Simulation summary

compound, symmetry, system, functional, remark, highest Γ-point phonon frequency [cm⁻¹], observed
lanthanum gold sulfide (La3AuS6), P-1, -, r²SCAN, without LO-TO splitting, 340, -
B20 NiSi, P213, -, HSE12s, without LO-TO splitting, 386, "NiSi (Pnma): highest zone-centre phonon 398 cm⁻¹ (film, Raman scattering at room temperature)"
tin sulfide (SnS2), R-3m, -0.8% equibiaxial strain in (0001), HSE06+D3(BJ), without LO-TO splitting, 383, "unstrained SnS2 (P-3m1): highest zone-centre phonon 339 cm⁻¹ (single crystal, room-temperature far-infrared reflectivity)"
titanium tantalum silicide (TiTaSi2), P2/m, -, PET-OMat-S (machine-learned potential), without LO-TO splitting, 363, -
cesium scandium sulfide (CsScS2), P63/mmc, -, r²SCAN+D3(BJ)-ATM, without LO-TO splitting, 368, -
In2AlSb3, P3m1, -, PET-MAD-S 1.6+D3(BJ) (machine-learned potential), without LO-TO splitting, 315, -
Cs2RbAsF6, Fm-3m, "+1.6% strain along [110], no Poisson relaxation", PET-MAD-S 1.6 (machine-learned potential), without LO-TO splitting, 454, -
potassium calcium antimonide (KCaSb), P63/mmc, -, PBEsol, without LO-TO splitting, 175, -
calcium tin oxide (CaSn3O4), P-62c, -, MACE-MPA-0 (machine-learned potential), without LO-TO splitting, 571, -
intermetallic BaMg3La2, P4/mmm, -1.5% [110] uniaxial strain, PET-OMAD-S (machine-learned potential), without LO-TO splitting, 195, -
FrFeF6, R-3m, on the lattice of FrRuF6, HSE03, without LO-TO splitting, 681, -
GeSi7C2, R3m, -2% equibiaxial strain in (0001), PET-MAD-S 1.6 (machine-learned potential), without LO-TO splitting, 771, -
Sn3NO4F3, R3, -, r²SCAN, without LO-TO splitting, 1356, -
intermetallic Mo2RhAl, Pmmm, -, PET-MAD-S 1.6 (machine-learned potential), without LO-TO splitting, 344, -
intermetallic Ti3WPd2, Cmmm, under 4.5 GPa pressure, PBEsol, without LO-TO splitting, 272, -
intermetallic CaYCuGa, F-43m, -, PET-OMat-S (machine-learned potential), without LO-TO splitting, 200, -